Calculated properties

CuInTe$_2$ [Pmn2$_1$] was studied in HSE, where its calculated smallest valence-to-conduction band gap at the same k-point equals 0.318 eV and its direction-averaged hole mass m$_h$ (harmonic mean) equals 0.391 mₑ. As measured, CuInTe2 (I-42d) has a band gap of 0.97 eV (single crystal, 300 K, direct, n-type, In-annealed, optical absorption). As measured, CuInTe2 (I-42d) has a hole mass of 0.78 m_e (single crystal, density-of-states mass from hole concentration against temperature).
Within PBEsol+DMFT, YVOSe$_2$ [C2/m] (at 10 GPa) is found to have a maximum long-time d-shell magnetic moment in the paramagnetic phase of 2.098 μB and a largest instantaneous d-shell magnetic moment of 2.470 μB.
Within GGA-PBEsol, Mg$_2$Pd$_2$Al [Immm] (+1.5% uniaxial strain along [001]) (remark: without LO-TO splitting) is found to have a highest Γ-point phonon frequency of 379 cm^-1.
Within r²SCAN, ordered Hf$_{0.5}$Ti$_{0.5}$SiS$_4$ [I$\bar{4}$m2] (-1.5% uniaxial strain along [100]) is found to have a lowest zone-center optical phonon frequency (negative if imaginary) of -54.11 cm^-1, a direction-averaged optical dielectric constant of 9.625 and a directionally averaged long-wavelength refractive index of 3.103.
rhombohedral Al4C3 [R-3m] (+1% uniaxial strain along [11-20]) was studied in WC, where its calculated band-gap energy equals 1.16 eV. When unstrained Al4C3 (R-3m) is measured, the band gap is 2.3 eV (single crystal, optical absorption).
NaHf$_2$N$_3$ [P$\bar{3}$m1] was studied in PET-OMat-S (machine-learned potential), where its direction-averaged lattice contribution to the thermal conductivity at 300 K equals 15.49 W/mK, its phonon thermal conductivity κ$_{ph}$ in the plane normal to c at 300 K equals 20.98 W/mK, its phonon thermal conductivity along the c-axis at 300 K equals 4.501 W/mK and its orientation-averaged phonon thermal conductivity at 300 K for isotopically pure material equals 15.62 W/mK.
Tl$_3$SO$_4$F [P$\bar{4}$3m] (on the lattice of Cs3SO4F) was studied in SevenNet-l3i5 (machine-learned potential) (remark: without LO-TO splitting), where its highest Γ-point phonon frequency equals 935 cm^-1.
Within vdW-DF-cx, LaSc$_2$Ga$_3$ [P4/mmm] is found to have a cell volume per atom of 20.8 Å³/atom.
Within PET-MAD-S 1.6 (machine-learned potential), CaPtN [P4$_2$/mmc] (+4.5% biaxial strain in the (110) plane) (remark: without LO-TO splitting) is found to have a highest Γ-point phonon frequency of 864 cm^-1.
Ca$_2$Sc$_6$O [Fm$\bar{3}$m] was studied in GGA-PBEsol, where its ΔH$_f$ equals -0.45 eV atom⁻¹.
Within mBEEF, LuHfZr$_2$N [P4/mmm] is found to have a ΔH$_f$ of -0.67 eV atom⁻¹.
Ru$_3$Ga [Fm$\bar{3}$m] was studied in WC, where its calculated band-gap energy equals 0.00 eV.
Al1 Bi3 Ga2 [Pmm2, orthorhombic] was studied in WC, where its calculated band-gap energy equals 0.00 eV.
Within MACE-MPA-0+D3(BJ) (machine-learned potential), La$_2$AlSbTe$_6$ [Cm] is found to have a lowest zone-center optical phonon frequency (negative if imaginary) of -31.57 cm^-1.
RhCu2Al3 [P-3m1] was studied in PET-MAD-S 1.6 (machine-learned potential), where its lowest zone-center optical phonon frequency (negative if imaginary) equals 102.7 cm^-1.
Pb4PBiO [I4mm] was studied in GGA-PBEsol, where its lowest zone-center optical phonon frequency (negative if imaginary) equals -71.55 cm^-1.
Within r²SCAN, Ag5AuIn2 [I4/mmm] is found to have a phonon-induced electrical resistivity parallel to the basal plane at 300 K of 7.061 μΩ-cm, a phonon-limited electrical resistivity ρ$_c$ at 300 K of 6.864 μΩ-cm, a total EPC strength λ of 0.399 and a mean free path of electrons at 300 K of 14.46 nm.
Within r²SCAN, Ti3Ag2NiGaAl2 [Amm2] is found to have an average DOS within approximately ±0.2 eV of the Fermi level of 0.646 states/eV per atom.
Within PET-OMat-S (machine-learned potential), RbY2TlTe4 [P-6m2] (remark: without LO-TO splitting) is found to have a highest Γ-point phonon frequency of 183 cm^-1.
Al$_4$ZnGa [P4/mmm] was studied in HSE (remark: doubtful), where its average DOS within approximately ±0.2 eV of the Fermi level equals 0.376 states/eV per atom.
ZrPtSSe$_3$ [Pm] was studied in OFR2 (remark: doubtful: it includes the strain energy of another functional's geometry), where its ΔH$_f$ equals -0.91 eV atom⁻¹.
Within GGA-PBEsol, MgAu$_2$O$_4$ [I4$_1$/a] is found to have a direction-averaged hole mass m$_h$ (harmonic mean) of 0.881 mₑ.
ordered Sn$_{0.75}$Ge$_{0.25}$S$_{1.5}$Se$_{0.5}$ [P3m1] was studied in mBEEF (remark: doubtful: it includes the strain energy of another functional's geometry), where its ΔH$_f$ equals -0.31 eV atom⁻¹.
Within GGA-PBEsol, Sr$_3$Mn$_2$O$_8$ [R$\bar{3}$m] is found to have a ΔH$_f$ of -2.37 eV atom⁻¹.